Calculated properties

As measured, CrTaO4 (alloy, P42/mnm) has a shear modulus of 107 GPa and a Young's modulus of 268 GPa. At the r2SCAN+U level, chromium tantalate [No. 13] shows a shear modulus of 101 GPa and a Young's modulus of 263 GPa.
At the r2SCAN level, LuGa3 [Pm-3m] shows a shear modulus of 40 GPa and a Young's modulus of 103 GPa.